Computed values

Crystal; Space group; System; Method; Remark; Result; lab value
ZnSrBaAs2; Cmc21; -; HSE12s+SOC; -; calculated band gap 1.07 eV; -
ScLaNi4; F-43m; -; HSE; -; calculated band gap 0.00 eV; -
Cd5S3Se2; I-4m2; -; DFT-LDA; -; calculated smallest direct gap 0.814 eV; -
ordered Cd0.6Zn0.4S0.8Se0.2; R3m; -; r²SCAN; -; hole mass (harmonic mean over directions) 0.427 m_e; -
HfSi2GeS8; Cmm2; -; MACE-MPA-0 (machine-learned potential); without LO-TO splitting; highest zone-center phonon 359 cm⁻¹; -
Zn2Pd3Mo; P4/mmm; -; r²SCAN; -; "density of states within about 0.2 eV of the Fermi level 0.464 states/eV per atom; Drude plasma energy (mean over directions) 5.282 eV; Drude plasma energy (in the basal plane) 5.444 eV; Drude plasma energy (along c) 4.941 eV; resistivity times mean free path, ρλ (mean over directions) 11.53 10⁻¹⁶ Ω m²; resistivity times mean free path, ρλ (in the basal plane) 10.60 10⁻¹⁶ Ω m²"; -
Ba2SrCu3O6; C2/m; +0.8% biaxial strain in the (100) plane; GGA-PBEsol; -; lowest optical phonon at the zone centre (negative if imaginary) 101.9 cm⁻¹; -
TiAg5; P4/mmm; -; RPA@r2SCAN; -; formation energy 0.04 eV per atom; -
Mg2NCl; R-3m; -; PET-OMat-S+D3(BJ) (machine-learned potential); -; volume 13.7 Å³ per atom; -
SnHg; Pm-3m; -; r2SCAN+rVV10; -; "density of states within about 0.2 eV of the Fermi level 0.425 states/eV per atom; mean Fermi velocity 13.44 10⁵ m/s"; -
TiZn6O8; Fm-3m; -0.75% uniaxial strain along [111]; r²SCAN; -; "lattice constant a 8.516 Å; density 6.110 g/cm³; mean distance to the nearest neighbour 2.050 Å; shortest distance from Ti to its first shell of neighbours 1.964 Å; longest distance from Ti to its first shell of neighbours 1.964 Å; mean transverse strain 0.227 %"; -
wurtzite ZnO; P63mc; +1% uniaxial strain along [11-20]; r²SCAN; without LO-TO splitting; highest zone-center phonon 541 cm⁻¹; ZnO (P63mc): highest zone-centre phonon = 552 cm⁻¹ (the silent B1 mode, at 10 K, by inelastic neutron scattering, on a single crystal)
RuY2Ca; P4/mmm; -; HSE; -; density of states within about 0.2 eV of the Fermi level 0.466 states/eV per atom; -
AuCo2Zr2; Immm; -; HSE; doubtful: it relaxed to a cell whose proportions differ from the given one's by over 8%; "density of states within about 0.2 eV of the Fermi level 0.510 states/eV per atom; spin polarisation near the Fermi level -8.64 %; largest spin moment on one atom 1.690 μB"; -
CsRbS; P42/mmc; -; GAM; -; "elastic constant C13 8.69 GPa; elastic constant C33 26.99 GPa; elastic constant C44 2.15 GPa; Poisson's ratio (Hill average) 0.362; longitudinal speed of sound in a polycrystal 2.570 km/s; transverse speed of sound in a polycrystal 1.196 km/s"; -
GaZnY; P63mc; at 8 GPa; DFT-LDA; -; volume 17.4 Å³ per atom; -